Simulation summary

CaNiGeSi2 (space group I4mm)
functional: GGA-PBEsol
density of states N(E) averaged over approximately EF ± 0.2 eV: 0.282 states/eV per atom
shear modulus (VRH average): 50.23 GPa
VRH-averaged elastic modulus E: 129.0 GPa
elastic stiffness c11: 149.5 GPa
elastic stiffness c12: 67.81 GPa
elastic stiffness c13: 72.40 GPa

NbRu3Si4 (space group R3, #146), lattice parameters set to NbCo3Si4 values
functional: MACE-MPA-0 (machine-learned potential)
remark: without LO-TO splitting
highest Γ-point phonon frequency: 498 cm-1

CoWF6 (space group R-3)
functional: PET-OMat-S (machine-learned potential)
bulk modulus B: 27 GPa

Ta4Nb3 (space group I4/mmm)
functional: GGA-PBEsol
lowest Γ-point phonon frequency excluding acoustic modes (imaginary reported as negative): 44.12 cm-1

AsP2Sc4Te (space group Cmmm, #65)
functional: GGA-PBEsol
remark: without LO-TO splitting
highest Γ-point phonon frequency: 300 cm-1

AuBr2Cl2K2 (space group Cmmm, #65)
functional: optB88-vdW
shear modulus (VRH average): 8.66 GPa
VRH-averaged elastic modulus E: 22.04 GPa
maximum zone-centre phonon frequency ω_max of the modelled cell: 257.9 cm-1
Poisson's ratio (Voigt–Reuss–Hill average): 0.272
polycrystalline longitudinal elastic wave velocity vl: 2.660 km/s
transverse sound velocity vt of the polycrystalline aggregate: 1.489 km/s

L10 CuPd (space group P4/mmm, #123)
functional: HSE
theoretical band gap Eg: 0.0 eV
expt.: CuPd (Pm-3m): band gap = 0 eV (metallic, no gap)

S4VY (space group I4_1/amd, #141)
functional: PET-OMAD-S (machine-learned potential)
volume per atom: 23 Å³ per atom